Simulation summary

- Fe3Ni2 (P4/mmm), +2% biaxial strain in the (001) plane: PBE net magnetic moment 1.82 μB/atom; vs experiment: unstrained Fe0.6Ni0.4 (alloy, Fm-3m): saturation moment per atom = 1.78 μB (magnetisation)
- ReFe₃N (rhenium iron nitride) (Pm3̄m): PBEsol density 11.65 g/cm³, mean distance to the nearest neighbour 2.026 Å, lattice constant a 3.743 Å, mean distance from the Re site to its 12 nearest neighbours 2.646 Å
- Ca2SnO4 (Pbam), -1% uniaxial strain along [001]: PBE lattice constant a 5.796 Å, lattice constant b 9.872 Å, lattice constant c 3.270 Å, density 4.666 g/cm³, mean distance to the nearest neighbour 2.177 Å, shortest distance from Sn to its first shell of neighbours 2.060 Å; vs experiment: Ca2SnO4 (Pbam): a = 5.754, b = 9.702, c = 3.266 Å (diffraction, on the paper's own axes)
- PdS₂ (palladium sulfide) (Pbca): PBE+D3(BJ) lattice constant a 5.536 Å, lattice constant b 5.595 Å, lattice constant c 7.020 Å, density 5.210 g/cm³, mean distance to the nearest neighbour 2.173 Å, shortest distance from Pd to another atom 2.345 Å; vs experiment: a = 5.46, b = 5.541, c = 7.531 Å (powder, on the paper's own axes), density = 4.91 g/cm³
- MgHg2Zn2S5 (Imm2): revTPSS volume 22.7 Å³/atom
- LaYGeI2, sheet, +1.5% biaxial strain in its plane: PW91+SOC hole mass (harmonic mean over directions) 0.444 m_e
- ordered IrGe₀.₄Si₀.₆ (P4/mmm), lattice parameters set to Co₅Ge₂Si₃ values: r2SCAN calculated band gap 0.00 eV
- Cu₂GaAlO₄ (copper gallium aluminum oxide) (P3̄m1): PBE+U (remark: doubtful) hole mass (harmonic mean over directions) 2.785 m_e
- Ni₄AuCuSn₂ intermetallic (Amm2), uniaxially strained by +0.5% along [100]: PBE density of states within about 0.2 eV of the Fermi level 0.584 states/eV per atom
- Er₂Cr₁₅Ga₂C₃ (erbium chromium gallium carbide) (R3̄m): PBE (remark: 4f levels left out) calculated gap between filled and empty bands at the mesh's k-points, which can be wider than the band gap (0 if under 0.1 eV) 0.00 eV
- h-BN (P6₃/mmc), uniaxially strained by -1.6% along [11̄00]: rev-vdW-DF2 energy relative to the unstrained cell 6.232 meV/atom, uniaxial stress, positive in tension -13.77 GPa
- alpha-Sr2VO4 (I4/mmm), -0.75% biaxial strain in the (110) plane: optB86b-vdW net magnetic moment 0.12 μB/atom